DFT results

r2SCAN meta-GGA predicts that LiY2Mg2AlB12 in Pnma has a net magnetization of 0.00 μ_B/atom.

r²SCANh predicts that orthorhombic Ba2LaAgTi4O12 in Amm2, no. 38 has a volume per atom of 12.3 Å3/atom.

r2SCAN meta-GGA gives hexagonal Np2Fe3Co in P63/mmc, no. 194 a median-to-maximum ratio of the plasma frequencies along the three principal axes of 0.86, a solar absorptance αs (flat surface) of 38 %, a T_vis (daylight, 10 nm thick film) of 16 %, a −Re(ε)/Im(ε) at a wavelength of 633 nm of 0.04, a reflectivity at 633 nm of 60 % and a polarised reflectance contrast ΔR at 633 nm of 2 points.

HSE06 hybrid DFT predicts that rhombohedral Tl2CuMgScTe4 in R3m, no. 160 has a calculated electronic band gap of 1.06 eV.

r²SCAN+U predicts that orthorhombic vanadium dioxyfluoride in Pmm2, no. 25 has an electronic dielectric constant of 3.97, a wavenumber of the softest optical phonon of 86 cm-1, a highest phonon frequency at Γ with the non-analytical term correction of 1119 cm-1, a maximum principal refractive index n_max of 2.48 and a largest principal value of Z*(V) of 9.17 e.

vdW-DF-cx predicts that orthorhombic PaPo2Te3 in Cmcm, no. 63 has a net magnetization of 0.00 μ_B/atom.

r2SCAN meta-GGA gives tetragonal Al2CN in P-4m2, no. 115 a density ρ of 2.95 g/cc, a formation energy with respect to competing phases of 380 meV per atom, a cohesive energy of the solid of 5.43 eV per atom and a Fermi-level density of states of 0.18 per eV per atom.

r²SCAN+rVV10, for the best-conducting or the mean polarisation gives cubic Lu3HfTe4 in Pm-3m, no. 221 (remark: above a zero of ε1 at 2.61 eV that is too damped to count) an energy of the lowest-lying plasmon mode for the most conducting or the mean polarization of 17.22 eV.

r²SCAN+rVV10 predicts that hexagonal lead telluride in P63/mmc, no. 194 has a shear elastic modulus of 24 GPa and a Young's modulus (Y) of 60 GPa. In experiments on PbTe (Fm-3m), the shear modulus is 23.1 GPa and the Young's modulus is 54.1 GPa (300 K, ultrasonic pulse-echo).

HSE06 hybrid DFT gives CuZn2S2I in P3m1 a calculated electronic band gap of 2.05 eV.

r2SCAN meta-GGA predicts that monoclinic CsRbHfO3 in P21/m, no. 11 has a volume per atom of 20.4 Å3/atom.

HSE06 with spin-orbit coupling where it matters, at 300 K gives rhombohedral KTaO2 in R3m, no. 160 a HSE06 density-of-states hole mass mdh of 0.60 m₀.

HSE06 hybrid DFT predicts that Mg3HgSb8 in C222 has a calculated electronic band gap of 0.93 eV.

r2SCAN meta-GGA gives tetragonal Ti11N20 in P4/mmm, no. 123 a net magnetization of 0.00 μ_B/atom.

r2SCAN meta-GGA predicts that Li4RhH5 in I4/m has a shear elastic modulus of 39 GPa and a Young's modulus (Y) of 92 GPa.

derived from AMSET without the carriers' screening of phonons (r²SCAN's bands fitted to HSE06's, with spin-orbit coupling), and from the phonons' Boltzmann equation (r²SCAN) predicts that orthorhombic Na2AuP in Cmcm, no. 63 (temperature: 300) has a ZT_max (n-type, T = 600 K, κph scaled from 300 K) of 0.71.